Computed values

PBEsol gives Mn2PtPd (Pmmm) (+2.4% uniaxial strain along [100]) an average volume per atom of 14 Å^3/atom.
PBE predicts that rock salt gallium nitride (Fm3̄m) has an average volume per atom of 10 Å^3/atom. As measured, GaN (P63mc) has a volume of 11.52 Å³/atom (diffraction).